PBEsol+D3 predicts that In4P3As (space group P3m1) (+2.4% uniaxial strain along [0001]) has a cell volume per atom of 26.3 Å^3/atom.

PBEsol predicts that SnPb3SSe3 (space group Pmm2) has a cell volume per atom of 27.4 Å^3/atom.

SOGGA gives CuAlGaO4 (space group Imma) a cell volume per atom of 9.8 Å^3/atom.

HSE06 predicts that Cu2HgGeSTe2Se (space group Cm) has a cell volume per atom of 25.3 Å^3/atom.

PBEsol gives Cu2AgZn (space group Pm) a cell volume per atom of 13.3 Å^3/atom.

PET-OMAD-S (machine-learned potential) predicts that intermetallic AuAgSn (space group F-43m) has a cell volume per atom of 21.8 Å^3/atom.

r2SCAN-L predicts that yttrium nickel germanide (YNi2Ge) (space group R-3m) has a cell volume per atom of 16.6 Å^3/atom.

r²SCAN predicts that Ba2Al3InO8 (space group P3) has a cell volume per atom of 15.9 Å^3/atom.

PET-OMat-S (machine-learned potential) gives B2NP (space group R3m) a cell volume per atom of 8.8 Å^3/atom.

SCAN+rVV10 gives Tl2PtBr5Cl (space group I4mm) a cell volume per atom of 28.6 Å^3/atom.

HSE06+D3(BJ) gives CB4Cl6O (space group R3m) (at 3 GPa) a cell volume per atom of 18.1 Å^3/atom. As measured, CB4Cl6O (R3m) at ambient pressure has a volume of 22.69 Å³/atom (292 K, diffraction).

HSE06 gives magnesium mercury zinc selenide (MgHgZn2Se4) (space group P-4m2) a cell volume per atom of 25.4 Å^3/atom.

MACE-MPA-0 (machine-learned potential) gives intermetallic HfNi6Al (space group P-6m2) a cell volume per atom of 12.2 Å^3/atom.

rVV10 gives Au9InSb2 (space group P-3m1) a cell volume per atom of 20.5 Å^3/atom.

LDA predicts that InAl7N5P3 (space group Pm) has a cell volume per atom of 13.9 Å^3/atom.

PET-OMat-S (machine-learned potential) predicts that GaAlIn2As2PSb (space group Pm) has a cell volume per atom of 27.4 Å^3/atom.

PBEsol gives intermetallic Zr3Au2Cd (space group P4/mmm) a cell volume per atom of 19.4 Å^3/atom.

PBEsol gives GaHBr (space group Immm) a cell volume per atom of 25.1 Å^3/atom.

PBEsol gives BaAgPSe3 (space group P21/m) a cell volume per atom of 23.8 Å^3/atom.

PET-OMat-S (machine-learned potential) gives Ti3SiC (space group Pm-3m) a cell volume per atom of 14.0 Å^3/atom.

GFN1-xTB (tight binding) predicts that In3GaAs3P (space group R3m) has a cell volume per atom of 26.2 Å^3/atom.

PET-MAD-S 1.6 (machine-learned potential) predicts that hcp Ru (space group P63/mmc) (-1% uniaxial strain along [1-100]) has a cell volume per atom of 13.4 Å^3/atom. Experiment gives unstrained Ru (P63/mmc) a volume of 13.55 Å³/atom (diffraction).

MACE-MPA-0 (machine-learned potential) gives Bi2O2Te (space group I4/mmm) a cell volume per atom of 20.6 Å^3/atom.

r²SCAN gives NaLiS (space group F-43m) a cell volume per atom of 19.4 Å^3/atom.